According to EAM (force field), Co2 Fe3 (I4/mmm, tetragonal) has a volume of 11.4 Å³ per atom.
At the LDA level, C3 Hf2 N1 Zr2 (R3m, rhombohedral) (+1.5% uniaxial strain along [0001]) shows a density of states within about 0.2 eV of the Fermi level of 0.165 states/eV per atom.
According to SCAN, ordered Si<sub>0.5</sub>Ge<sub>0.5</sub> (Pmma, orthorhombic) (at 6 GPa) has a lowest optical phonon at the zone centre (negative if imaginary) of 99.15 cm⁻¹.
According to r²SCAN+D3(BJ), S1 Se1 Zr1 (P2<sub>1</sub>/m, monoclinic) has a density of 4.611 g/cm³, a mean distance to the nearest neighbour of 2.596 Å, a lattice constant a of 6.057 Å, a lattice constant b of 3.728 Å, a lattice constant c of 6.453 Å and a β of the conventional cell of 90.67 °.
At the r²SCAN level, Ba2LaAsO6 (Fm-3m) (remark: doubtful: it includes the strain energy of another functional's geometry) shows a formation energy of -2.80 eV per atom.
According to GGA-PBE, N2 Nb1 Zr1 (P-6m2, hexagonal) (on the lattice of TiNbN2) has a density of states within about 0.2 eV of the Fermi level of 0.335 states/eV per atom and a mean Fermi velocity of 4.861 10⁵ m/s.
At the GGA-PBEsol level, NbAs2 (C2/m) (+1% uniaxial strain along [100], other dimensions held) shows an energy relative to the unstrained cell of 1.693 meV/atom and a uniaxial stress, positive in tension of 3.302 GPa.
According to HSE06@PBE, I1 Li1 O6 Pb2 (Fm-3m, cubic) (-1.5% biaxial strain in the (111) plane) has a calculated smallest direct gap of 4.037 eV.
At the GGA-PBE level, K2TaNbO6 (P4/mmm) (+1.8% shear strain between [001] and [100]) shows a calculated smallest direct gap of 1.934 eV.
According to r²SCAN, Cd1 I1 N1 Zn1 (R3m, rhombohedral) has a calculated band gap of 0.00 eV.
At the GGA-PBEsol level, monoclinic NaOH (+2% biaxial strain in the (001) plane, other dimensions held) shows an electron effective mass of 0.46 electron masses.
At the PET-MAD-S 1.6 (machine-learned potential) level, Al3P2As (Pmm2) (+1.2% shear strain between [001] and [100]) (remark: without LO-TO splitting) shows a highest zone-center phonon of 461 cm⁻¹.
At the PET-OMat-S (machine-learned potential) level, Ba2 Fe1 O6 Ta1 (P4/mmm, tetragonal) (+3% biaxial strain in the (001) plane) (remark: not the ground state) shows a volume of 14.4 Å³ per atom.
According to MACE-MPA-0+D3(BJ) (machine-learned potential), ordered Ba<sub>0.5</sub>Sr<sub>0.5</sub>TiO<sub>3</sub> (P4/mmm, tetragonal) (-1% biaxial strain in the (110) plane) has an energy relative to the unstrained cell of 2.979 meV/atom and a mean in-plane stress, positive in tension of -3.913 GPa.
According to MACE-MPA-0+D3(BJ) (machine-learned potential), Au2 O4 Rb1 Tl1 (Amm2, orthorhombic) (remark: doubtful: it relaxed to a cell whose proportions differ from the given one's by over 8%) has a shear modulus (Hill average) of 14.09 GPa, a Young's modulus (Hill average) of 37.28 GPa, a Poisson's ratio (Hill average) of 0.323, a longitudinal speed of sound in a polycrystal of 2.637 km/s, a transverse speed of sound in a polycrystal of 1.349 km/s and an elastic Debye temperature of 165.6 K.
According to HSE06@PBE, Hf1 O6 Sn1 Sr2 (P4/mbm, tetragonal) has a calculated band gap of 4.27 eV.
At the PET-OMat-S (machine-learned potential) level, WRhCo2 (P4/mmm) shows a volume of 12.6 Å³ per atom.
At the MACE-MPA-0+D3(BJ) (machine-learned potential) level, Hg1 Li2 Si1 Te4 (I-42m, tetragonal) shows a bulk modulus of 30 GPa.
At the LDA level, ordered PbZr<sub>0.5</sub>Ti<sub>0.5</sub>O<sub>3</sub> (R3m, rhombohedral) (remark: doubtful) shows a mean distance to the nearest neighbour of 2.047 Å and a shortest distance from Pb to another atom of 2.447 Å.
At the r²SCAN level, BaCaMg4P4 (P2/m) (+3% biaxial strain in the (100) plane) shows a longest distance from Ba to its first shell of neighbours of 3.242 Å and a strain normal to the (100) plane of -1.641 %.
At the optB88-vdW level, TaAsBr (R3m) (at 1 GPa) shows a density of states within about 0.2 eV of the Fermi level of 0.555 states/eV per atom.
According to GGA-PBE, hexagonal perovskite RbNiCl<sub>3</sub> (-2.25% biaxial strain in the (0001) plane, other dimensions held) has a magnetic moment of 0.40 μB per atom.
At the LDA level, CdO (P4/nmm) shows a volume of 12.5 Å³ per atom. In the lab, CdO (Fm-3m) shows a volume of 12.94 Å³/atom (diffraction).
According to GGA-PBEsol, wurtzite GaP (P63mc) has a lowest optical phonon at the zone centre (negative if imaginary) of 74.86 cm⁻¹.